First-principles data

When Ag2FeS4Si (Fmm2) is calculated with vdW-DF-C09, the highest spin magnetic moment among all atomic sites is 3.084 Bohr magnetons.

When Al2GeN4Zn (Pm) is calculated with PET-MAD-S 1.6+D3(BJ) (machine-learned potential), the lowest zone-centre optic mode frequency (negative when imaginary) is 148.3 1/cm.

We ran TM on D03 Fe3Ga (Fm-3m) (+6.75% shear strain between [001] and [110]) and found that its N(E) within ~0.2 eV of EF is 0.872 states/eV per atom, its Fermi velocity averaged over the Fermi surface is 2.910 10⁵ m/s, its spin polarization near the Fermi level is -46.57 % and its highest spin magnetic moment among all atomic sites is 2.411 Bohr magnetons. In the lab, unstrained Fe3Ga (Fm-3m) shows an ordered moment of 2.5 μB (for Fe).

When S6Sn2Ti (C2/m) (on the lattice of Sn2TiSe6) is calculated with rVV10, the lowest zone-centre optic mode frequency (negative when imaginary) is -141.5 1/cm.

When CdO6TiW (P312) is calculated with B3LYP, the theoretical band gap is 4.5 eV.

When N4TaV2Zr (P2/m) is calculated with SevenNet-0 (machine-learned potential) (remark: without LO-TO splitting), the highest phonon wavenumber at q = 0 (without LO–TO splitting) is 502 1/cm.

When AlIn2Sb3 (C2221) is calculated with optB86b-vdW (remark: doubtful: the gap is so narrow that the bands may be crossed or inverted), the theoretical minimum direct energy gap is 0.145 eV.

When Pt3Mg (Pm-3m) is calculated with MS-B86bl, the mean atomic volume is 15 Å^3/atom. Measurements on Pt3Mg (P4/mmm) find a volume of 14.00 Å³/atom (diffraction).